With PBE, we obtain for InAuTe2 [R-3m] (remark: without LO-TO splitting) a highest zone-center phonon frequency of 112 cm⁻¹. Calculations on hcp Ni [P63/mmc] with r2SCAN yield a density of states within about 0.2 eV of the Fermi level of 1.509 states/eV per atom, a spin polarisation near the Fermi level of -81.26 %, a largest spin moment on one atom of 0.808 μB and an energy relative to the fcc structure of 47.94 meV/atom. When Ni (Fm-3m) is measured, the ordered moment is 0.6 μB (for Ni, reduced to saturation at 0 K). With PBE, we obtain for FeGe2 [Fmmm] (-1% biaxial strain in the (110) plane) a computed band gap of 0.0 eV. Measurements on unstrained FeGe2 (I4/mcm) find a band gap of 0 eV (metallic, no gap). Calculations on Mn2Au3Ni3 [P-4m2] with MACE-MPA-0 (machine-learned potential) yield a shear modulus (Hill average) of 52.35 GPa, a Young's modulus (Hill average) of 140.4 GPa, an elastic constant C11 of 183.2 GPa, an elastic constant C12 of 140.6 GPa, an elastic constant C13 of 120.3 GPa and an elastic constant C33 of 200.6 GPa.